First-principles data

PbTiO3 (space group R3m, rhombohedral) by GW (G0W0 from LDA) => calculated smallest direct gap 3.692 eV
CoPt3Si4 (space group Pm) by PET-OMat-S (machine-learned potential) => lowest optical phonon at the zone centre (negative if imaginary) 50.88 cm⁻¹
wurtzite InSb, +3.6% biaxial strain in the (11-20) plane by DFT (PBE) => volume 37.9 Å³/atom [measured: unstrained InSb (F-43m): volume = 34.12 Å³/atom (diffraction)]
LaFeIn2 (space group Cmmm, orthorhombic) by DFT (PBEsol) => magnetic moment 0.51 μB/atom
Cs2PdF6 (space group Fm-3m, cubic) by WC => calculated band gap 2.19 eV
Na2Co2Ge2O7 (space group Ama2, orthorhombic) by PBE+U => magnetic moment 0.00 μB/atom
MoPtSe4 (space group Cmmm) by SevenNet-l3i5 (machine-learned potential) => volume 22.8 Å³/atom
Na2Mg2CS (space group P4mm), +1.5% biaxial strain in the (001) plane, other dimensions held by DFT (PBEsol) => calculated smallest direct gap 0.780 eV